Computed values

Na4SnS4 (space group P-421c) by DFT-r2SCAN → average volume per atom 23.7 A^3/atom
rubidium strontium copper carbide RbSrCuC$_4$ (space group Pmm2, No. 25) by DFT-HSE06 → average volume per atom 19.7 A^3/atom
intermetallic Ru$_2$PdPt$_6$Pb (space group I4/mmm, No. 139) by DFT-r2SCAN → average volume per atom 15.6 A^3/atom
ClRhTe (space group P2/m, No. 10), NSP calculation by r²SCAN+rVV10 → average volume per atom 23.3 A^3/atom
Ba$_3$Cl$_3$CsGe (space group Pm-3m, No. 221) by DFT-r2SCAN → average volume per atom 37.1 A^3/atom
CuLi$_{10}$O$_8$ (space group P1, No. 1) by DFT-r2SCAN → average volume per atom 8.7 A^3/atom
fluorite EuF$_2$ by DFT-PBE → average volume per atom 16.9 A^3/atom [measured: volume = 16.23 Å³/atom (diffraction)]
strontium chromium nitride Sr$_2$Cr$_2$N$_5$ (space group C2/c, No. 15) by DFT-r2SCAN → average volume per atom 14.4 A^3/atom
potassium sodium sulfide KNaS (space group P-43m, No. 215) by HSEsol → average volume per atom 27.5 A^3/atom
intermetallic Ca$_5$Pt$_3$Au$_2$ (space group Cmcm, No. 63) by DFT-r2SCAN → average volume per atom 23.7 A^3/atom
CsMn2PO (space group Cmcm) by r²SCAN+rVV10 → average volume per atom 21.9 A^3/atom
NNaO$_3$ (space group Ccc2, No. 37) by DFT-r2SCAN → average volume per atom 19.2 A^3/atom [measured: NNaO3 (R-3c): volume = 12.28 Å³/atom (diffraction)]